DFT results

Compound & Space group & Case & Method & Volume [Å³ per atom] & measured \\
\hline
Mg2ZnAs2 & P3m1 & - & r2SCAN+rVV10 & 19.8 & - \\
Ag3Pd4 & Immm, #71 & - & r²SCAN & 15.8 & - \\
Zn2Fe(PO4)2 & P-3 & - & r2SCAN+U & 12.1 & - \\
Fe7Ga & Im-3m, #229 & - & r²SCAN & 11.9 & - \\
K2Pb2Te3 & Pnma, #62 & - & r2SCAN+rVV10 & 37.6 & - \\
N3SnTi4 & P63/mmc, #194 & - & r²SCAN & 11.8 & - \\
Ag8In7Se8Te8W & C2, #5 & - & r2SCAN+rVV10 & 30.1 & - \\
NaAuTe & F-43m & no spin & r2SCAN+rVV10 & 24.4 & NaAuTe (P63/mmc): volume 25.54 Å³/atom (diffraction) \\
C16SV40 & P1, #1 & spin polarisation off & r²SCAN & 10.6 & - \\
Be8Cd7P32Sn16Zn & P-4, #81 & - & r2SCANh & 22.2 & - \\
BiCu6Se6 & Pnma & - & r²SCAN & 20.0 & volume 20.06 Å³/atom (diffraction) \\
CdO3Sr2 & Cmcm, #63 & - & HSE & 18.4 & - \\
Ti5N4 & R-3m & - & r²SCAN & 10.5 & - \\
Bi3In4Pb & I4/mcm, #140 & - & r2SCAN+rVV10 & 29.1 & - \\
InRhSb & Cmce, #64 & - & r2SCAN+rVV10 & 20.4 & - \\
AuIr17La27 & P1, #1 & - & r²SCAN & 26.9 & - \\
MgAlSiN3 & P21 & - & HSE06+D3 & 10.2 & - \\
Ag8Cu8Hg8MnGe7S32 & I-4 & - & r²SCAN & 21.4 & - \\
BaInP & Pnma, #62 & - & r2SCAN+rVV10 & 29.9 & - \\
CaCs2F4 & I4/mmm, #139 & - & r2SCAN+rVV10 & 20.9 & - \\
BaBiCaLaO6 & P42/nnm, #134 & - & r2SCANh & 15.3 & - \\
Ga3LaRu & Pm-3m, #221 & - & r2SCAN+rVV10 & 18.8 & - \\
Ba4O25Si4Ti6 & C2/m, #12 & - & r2SCAN+U & 13.2 & - \\
rocksaline MgMoN2 & - & - & r2SCAN+rVV10 & 9.9 & volume 9.68 Å³/atom (298 K, diffraction) \\